Simulation summary

sphalerite (zinc sulfide) (+1% uniaxial strain along [110]) was studied in WC, where its calculated E_gap equals 2.22 eV. Experiment gives unstrained ZnS (cubic, F-43m) a band gap of 3.8 eV (single crystal).

A sheet of TiSSe (+3% uniaxial strain in its plane, at right angles to a shortest lattice vector, other dimensions held) was studied in r²SCAN, where its VBM depth below vacuum equals 5.57 eV.

cesium zinc chloride (Cs4ZnCl6) (Im-3m) (-3% uniaxial strain along [001]) was studied in HSE06@PBE, where its calculated E_gap equals 5.24 eV.

Within PBE+D3(BJ), hcp lithium (P63/mmc) is found to have a volume per atom of 18.9 Å³/atom. As measured, it has a volume of 21.34 Å³/atom (78 K, diffraction).

wurtzite copper(I) chloride (+0.5% biaxial strain in the (0001) plane) was studied in GGA-PBE (remark: without LO-TO splitting), where its highest-frequency Γ mode without LO–TO splitting equals 244 cm^-1. Experiment gives unstrained CuCl (F-43m) a highest zone-centre phonon of 166 cm⁻¹ (4.2 K, inelastic neutron scattering).

rhenium ditelluride (P63/mmc) was studied in revPBE, where its calculated E_gap equals 0.00 eV.

ordered In0.5Ga0.5N (P3m1) was studied in revPBE, where its CBM effective mass equals 0.06 m₀.

Within r²SCAN, a two-dimensional (2D) nanosheet of ordered VS1.5Se0.5 is found to have a maximum local spin moment of 1.084 μB.